First-principles data

PBE0@PBE gives a sheet of ordered In0.5Ga0.5S0.5Se0.5 (isotropic in-plane strain of -0.5%) (remark: doubtful) an E_vac − E_CBM of 3.61 eV.

GGA-PBE predicts that NaHgP in P4/nmm has an elastic modulus C44 of 11.07 GPa, a νH of 0.340, a longitudinal wave speed cL in a polycrystal of 3.104 km/s, a polycrystalline shear wave velocity of 1.529 km/s and an elastic-constant Debye temperature TD of 181.0 K.

SevenNet-l3i5 (machine-learned potential) gives ordered Hf0.5Zr0.5O2 in P-4m2 (uniaxial strain ε = -0.8% along [001]) a volume per atom of 11.4 Å³/atom.

GGA-PBEsol gives Ba2PbSn3O9 in P4/mmm (remark: doubtful: it includes the strain energy of another functional's geometry) a formation energy per atom of -1.86 eV/atom.

GGA-PBE predicts that spinel germanium nitride (uniaxial strain ε = +1% along [110]) has a volume per atom of 10.3 Å³/atom.

PET-OMat-S (machine-learned potential) predicts that CrTiNbN3 in P3m1 has an elastic modulus C44 of 149.7 GPa, a νH of 0.287, a longitudinal wave speed cL in a polycrystal of 7.839 km/s, a polycrystalline shear wave velocity of 4.287 km/s and an elastic-constant Debye temperature TD of 665.3 K.

SevenNet-0 (machine-learned potential) predicts that TiCuAl2 in P4/mmm (in the CoCuAl2 lattice) (remark: doubtful: it relaxed to a cell whose proportions differ from the given one's by over 8%) has a G_Hill of 57.88 GPa, a Hill Young's modulus EH of 160.1 GPa, an elastic modulus C11 of 354.2 GPa, an elastic modulus C12 of 171.3 GPa, an elastic modulus C13 of 222.3 GPa and an elastic modulus C33 of 217.8 GPa.

bond-order (force field) predicts that zinc telluride in P6_422 (+2.25% (0001) biaxial strain) (remark: doubtful: it relaxed to a cell whose proportions differ from the given one's by over 8%) has a volume per atom of 25.2 Å³/atom. In experiments on unstrained ZnTe (F-43m), the volume is 28.22 Å³/atom (diffraction).

GGA-PBEsol predicts that Al2NiAg in R3m has a formation energy per atom of -0.08 eV/atom.

r²SCAN predicts that LuAl3O6 in R3 has a formation energy per atom of -3.37 eV/atom.

GGA-PBE gives Fe3GeS4O in P-6m2 (-1.2% biaxial strain in the (0001) plane) an electronic density of states near the Fermi level (within about 0.2 eV) of 0.852 states/eV per atom, an electron spin polarization in an energy window around EF of -26.24 %, a max. atomic spin moment ms of 3.085 Bohr magnetons, an E_strain of -0.852 meV atom⁻¹ and a mean in-plane stress (negative in compression) of 0.851 GPa.

HSE06 gives ScInAlN3 in P3m1 (+1.5% uniaxial strain along [11-20], other dimensions held) a calculated lowest direct band-gap energy E_dir of 2.887 eV.

PBE+D3(BJ) gives WReS3Te in P3m1 a volume per atom of 19.1 Å³/atom.

r2SCAN+D3(BJ) predicts that InB5N3P3 in P3m1 (remark: doubtful: the k-mesh, or the interpolation on it, may be too coarse) has an electronic density of states near the Fermi level (within about 0.4 eV) of 0.090 states/eV per atom.

rigid-ion Morse (force field) predicts that GeSi2O6 in C2 (-2.25% biaxial strain in the (100) plane) has an E_strain of 2.981 meV atom⁻¹ and a mean in-plane stress (negative in compression) of -1.618 GPa.

optB86b-vdW predicts that Ru3PtTiSi5 in P4mm (remark: doubtful) has an electronic density of states near the Fermi level (within about 0.2 eV) of 0.301 states/eV per atom.

GGA-PBEsol gives Ta2WCo9 in R3m (uniaxial strain ε = +1.5% along [11-20]) a lattice parameter along the a axis of 5.069 angstrom, a c of 18.36 angstrom, a crystal density of 12.99 g cm⁻³, a mean NN distance of 2.450 angstrom, a shortest W nearest-neighbour distance of 2.498 angstrom and a maximum distance from W to its first-shell neighbors of 2.575 angstrom.

SevenNet-0 (machine-learned potential) gives ordered Cd0.2Zn0.8O in R3m a formation energy per atom of -1.35 eV/atom.

GGA-PBE predicts that Pb2SnTiSe6 in Pmm2 has a volume per atom of 30.6 Å³/atom.

GGA-PBE gives TiZrCrN3 in P3m1 an electronic density of states near the Fermi level (within about 0.4 eV) of 0.341 states/eV per atom and a max. atomic spin moment ms of 1.998 Bohr magnetons.

GGA-PBE predicts that InGa4AlN6 in P3m1 has an effective mass of electrons of 0.15 m₀.

r²SCAN gives wurtzite zinc sulfide (B4-type starting model) a calculated band gap Eg of 2.79 eV. Experimentally, ZnS (P63mc) has a band gap of 3.91 eV (2H, 2 K, gap at Gamma).

GGA-PBE gives CrTaS4 in Cmmm (uniaxial strain ε = -1.5% along [010]) a magnetization M of 0.45 μB/atom.

PBE0@PBE predicts that a sheet of MgSn5O6 (remark: doubtful) has an E_vac − E_CBM of 1.74 eV.